Calculated properties

ZrPt7Si8 (space group Pm) | r2SCAN | volume per atom: 15.6 Å^3/atom
SnSi₃C₂Ge₂ (space group Cm) | MACE-MPA-0 (machine-learned potential) | volume per atom: 16.2 Å^3/atom
Ba₂ZrTiO₆ (space group P4mm), +3% biaxial strain in the (001) plane | rigid-ion Morse (force field) (remark: doubtful) | volume per atom: 14.3 Å^3/atom
MAX-phase Ti₂AlN, -1.6% biaxial strain in the (0001) plane | PBE | volume per atom: 12.9 Å^3/atom
YNbO4 (space group Imm2) | SevenNet-0 (machine-learned potential) | volume per atom: 22.8 Å^3/atom; vs experiment: YNbO4 (C2/c): volume 12.22 Å³/atom (diffraction)
Al₂O₃ (space group R3̄), +0.8% biaxial strain in the (0001) plane | rigid-ion Morse (force field) | volume per atom: 8.7 Å^3/atom; vs experiment: unstrained Al2O3 (R-3c): volume 8.50 Å³/atom (diffraction)
CaMgF₄ (space group Cmc2₁) | PBE | volume per atom: 13.0 Å^3/atom
MoAl₅ (space group P6₃22) | MACE-MPA-0 (machine-learned potential) | volume per atom: 15.2 Å^3/atom; vs experiment: volume 15.43 Å³/atom (diffraction)
HgSnSTe (space group P4/mmm) | PET-OMat-S (machine-learned potential) | volume per atom: 27.7 Å^3/atom
CaPbSn₂O₆ (space group Pmm2) | MACE-MPA-0 (machine-learned potential) | volume per atom: 14.0 Å^3/atom
corundum-type Tl₂O₃ | PBE | volume per atom: 15.1 Å^3/atom; vs experiment: Tl2O3 (Ia-3): volume 14.65 Å³/atom (diffraction)
Sr2Hf2Pb2Bi (space group Cc) | PBE | volume per atom: 30.8 Å^3/atom